According to PBEsol, CsRbLi4Br6 [C2/m] (remark: without LO-TO splitting) has a highest-frequency Γ mode without LO–TO splitting of 327 cm^-1. At the PBEsol+DMFT level, Co1 Pt1 Si4 [P4/mmm, #123] shows a largest screened d-shell local moment in the paramagnetic phase of 0.000 μ_B, a largest instantaneous d-shell magnetic moment of 1.281 μ_B and a QP mass enhancement of 1.042. At the r2SCAN level, RuCo2Ni2 [R-3m] (-0.8% biaxial strain in the (0001) plane) shows a volume per atom of 11 Å³ per atom. At the PET-OMAD-S (machine-learned potential) level, Mo1 Pt2 [Immm, #71] (-3% uniaxial strain along [010], other dimensions held) (remark: without LO-TO splitting) shows a highest-frequency Γ mode without LO–TO splitting of 209 cm^-1. Experiment gives BaCu2Se2 (Pnma) a volume of 21.75 Å³/atom (diffraction). At the HSE06 level, BaCu2Se2 [I41/amd] shows a volume per atom of 28 Å³ per atom. At the PBEsol level, Co1 Ga3 La1 [I4mm, #107] shows an E_form of -0.5 eV atom⁻¹. At the PBEsol level, Mg3 S1 Te2 [Cc, #9] (-1.5% biaxial strain in the (001) plane) shows an ε_s of 8. According to PET-MAD-S 1.6 (machine-learned potential), Br1 Cs1 H2 Sn1 [Cm, #8] has a lowest zone-centre optic mode frequency (negative when imaginary) of 36.33 cm^-1. At the PBEsol level, Li1 Lu1 Zn1 [P-62m, #189] shows a volume per atom of 19 Å³ per atom. According to r2SCAN, In1 Ni2 Pt3 [P4/mmm, #123] has a polycrystalline transverse sound velocity of 1.719 km s⁻¹ and a θ_D from elastic constants of 237.5 K. According to MGGAC, Ge1 O6 Pb1 Te1 [P312, #149] has a m_e* of 0.42 mₑ. According to vdW-DF-C09, Mn2 Nb3 Pd1 [P4/mmm, #123] has a mean density of states in a window of roughly ±0.2 eV centred on E_F of 0.595 states/eV per atom. At the r²SCAN+D3(BJ) level, ScBiSb2Se2Te4 [Pm] shows an E_form of -0.6 eV atom⁻¹. According to r2SCAN, CoSn4 [Ccce] has a volume per atom of 22 Å³ per atom. At the r²SCAN+D3(BJ) level, Al4 S4 Se1 Te1 [Cm, #8] (-3% biaxial strain in the (100) plane) shows a lowest zone-centre optic mode frequency (negative when imaginary) of 41.92 cm^-1. According to PBEsol, Br6 Ge2 Pb1 [C2/m, #12] (remark: doubtful: it relaxed to a cell whose proportions differ from the given one's by over 8%; without LO-TO splitting) has a highest-frequency Γ mode without LO–TO splitting of 215 cm^-1. At the HSE06 level, As1 Ga1 N2 Sb2 [P3m1, #156] shows a lowest zone-centre optic mode frequency (negative when imaginary) of 74.14 cm^-1. According to PET-OMat-S (machine-learned potential), Sr4SeTeS2 [Cmmm] has a bulk modulus of 40 GPa. According to r²SCAN+D3(BJ), Lu2PbF2 [R-3m] has a lowest zone-centre optic mode frequency (negative when imaginary) of 29.61 cm^-1. At the r²SCAN+D3(BJ) level, Hf2H4SeS3 [Cm] shows a mass density of 4.535 g cm⁻³, a mean NN distance of 1.833 Å, a lattice constant a of 17.96 Å, a lattice parameter b of 3.665 Å, a lattice parameter c of 6.339 Å and a conventional unit-cell parameter β of 109.8 deg. According to r2SCAN, Cu2 La2 P1 Sb1 [P-6m2, #187] (on the lattice of La2Pt2SbP) (remark: doubtful) has a bulk resistivity at room temperature of 173 uOhm cm. At the r2SCAN level, CdMg3SeTe3 [Amm2] shows a calculated minimum direct band gap of 1.860 eV. According to r2SCAN, Ir1 Sc1 Sn1 [F-43m, #216] has a bulk resistivity at room temperature of 60 uOhm cm. According to r2SCAN, As1 I6 Li2 Tl1 [R-3, #148] (+2% uniaxial strain along [0001]) has a lowest zone-centre optic mode frequency (negative when imaginary) of 28.34 cm^-1, an average ε_∞ of 5.178 and a direction-averaged n(0) of 2.275. At the MACE-MPA-0 (machine-learned potential) level, Au1 Cu1 Zn1 Zr1 [F-43m, #216] shows an E_form of -0.3 eV atom⁻¹. At the PBEsol level, Bi4 La4 Ni3 Pt1 [P-43m, #215] (remark: doubtful: the gap is so narrow that the bands may be inverted) shows a m_e* of 0.49 mₑ. At the LDA+U level, Sr3InO [Pm-3m] (remark: without LO-TO splitting) shows a highest-frequency Γ mode without LO–TO splitting of 238 cm^-1. When unstrained MgGeO3 (C2/c) is measured, the volume is 10.88 Å³/atom (293 K, diffraction). At the SevenNet-0+D3(BJ) (machine-learned potential) level, MgGeO3 [P21/m] (+2.4% biaxial strain in the (001) plane) shows a volume per atom of 12 Å³ per atom. According to rVV10, S5 Ta2 Te1 W1 [Cm, #8] has an E_form of -0.9 eV atom⁻¹. In experiments on O2 Te1 (α (paratellurite), P41212), the density is 6 g/cm³ (single crystal). At the PBEsol level, O2 Te1 [C2, #5] shows a lattice constant a of 7.057 Å, a lattice parameter b of 4.737 Å, a lattice parameter c of 5.364 Å, a mass density of 5.935 g cm⁻³, a mean NN distance of 1.932 Å and a conventional unit-cell parameter β of 94.93 deg. According to WC, Pb2TeCl2 [P-3m1] has a hole eff. mass (directional harmonic avg.) of 0.586 mₑ, a polycrystalline shear modulus in the Voigt-Reuss-Hill approximation of 12.76 GPa, a Young's modulus (Voigt–Reuss–Hill average) of 34.30 GPa, an elastic constant C11 of 58.94 GPa and an elastic constant C12 of 32.06 GPa. At the r2SCAN level, Ge1 Si6 Sn1 [P-42m, #111] (-2.4% biaxial strain in the (001) plane) shows an energy relative to the unstrained structure of 13.23 meV per atom and a direction-averaged in-plane stress σ_ip (positive for tension) of -4.100 GPa.